At the r2SCAN meta-GGA level, zirconium at the tantalum position in TiTaCo6 [P4/mmm] (1 of 4 replaced) shows a mean density of states in a window of roughly ±0.4 eV centred on E_F of 0.930 states/eV per atom.

According to HSEsol, a (010)-oriented CuInSeS surface [Cc] (11.9 Å thin film) has a theoretical E_g (direct) of 1.451 eV. When bulk CuInSeS (alloy, I-42d) is measured, the band gap is 1.2 eV.